{"formula": "Ta2NbTiN4", "sg": "#156", "case": "(0001) biaxial strain, ε = +1%", "xc": "PBEsol", "cell length a [angstrom]": 2.971, "cell length c [angstrom]": 21.60, "density ρ [g/cm³]": 11.24, "mean nearest-neighbor separation [angstrom]": 2.174, "shortest Ti nearest-neighbour distance [angstrom]": 2.144, "maximum distance from Ti to its first-shell neighbors [angstrom]": 2.166}
{"formula": "ordered RbCl0.6Br0.4", "sg": "#71", "xc": "PBEsol", "calculated bandgap energy [eV]": 4.42}
{"formula": "LiBiSn2O6", "sg": "#146", "xc": "PBEsol", "electron effective mass [m0]": 0.97}
{"formula": "YSc2N3", "sg": "#71", "xc": "PET-OMat-S (machine-learned potential)", "remark": "without LO-TO splitting", "maximum zone-center phonon frequency (no LO-TO splitting) [cm^-1]": 531}
{"formula": "BN", "sg": "#42", "case": "under an applied pressure of 4 GPa", "lab value": "BN (hexagonal (layered), P63/mmc): smallest direct gap 6.42 eV (film, 300 K, photocurrent excitation spectroscopy)", "xc": "rev-vdW-DF2", "calculated minimum direct band gap [eV]": 4.510}
{"formula": "HfSnSe4", "sg": "#156", "case": "under an applied pressure of 1.5 GPa", "xc": "PBE+D3(BJ)", "calculated bandgap energy [eV]": 0.28}
{"formula": "Al2In2BiAs2Sb", "sg": "#25", "case": "-3% [010] uniaxial strain", "xc": "PET-OMat-S (machine-learned potential)", "strain energy [meV atom⁻¹]": 5.354, "σ (uniaxial, tension positive) [GPa]": -1.822}
{"formula": "BeZnSeTe", "sg": "P3m1", "case": "+1.5% biaxial strain in the (0001) plane, other dimensions held", "xc": "PBE+D3(BJ)", "calculated minimum direct band gap [eV]": 1.355}
{"formula": "KHfPBr2", "sg": "#187", "xc": "r2SCAN", "G_VRH [GPa]": 9.42, "Hill-averaged Young's modulus [GPa]": 26.31, "elastic stiffness c11 [GPa]": 62.35, "elastic stiffness c12 [GPa]": 59.10, "elastic stiffness c13 [GPa]": 17.18}
{"formula": "ordered MoS1.5Te0.5", "sg": "#44", "case": "-1.6% [100] uniaxial strain", "xc": "PBE+D3(BJ)", "remark": "doubtful: the gap is so narrow that the bands may be inverted", "electron effective mass [m0]": 0.65}
{"formula": "Pb2SnS2Se", "sg": "Imm2", "case": "+3% biaxial strain in the (001) plane", "xc": "r2SCAN", "volume [Å^3/atom]": 27.8}
{"formula": "Zn3Sc2O6", "sg": "#160", "xc": "PBEsol", "volume [Å^3/atom]": 12.1}